Calculations on Zr$_{6}$RuSi$_{2}$ (zirconium ruthenium silicide) (P-62m) with DFT-PBEsol yield a volume of 19 Å³/atom. Calculations on gamma-Si$_{3}$N$_{4}$ with DFT-r2SCAN yield a volume of 8 Å³/atom. In the lab, Si3N4 (P63/m) shows a volume of 10.39 Å³/atom (150 K, diffraction).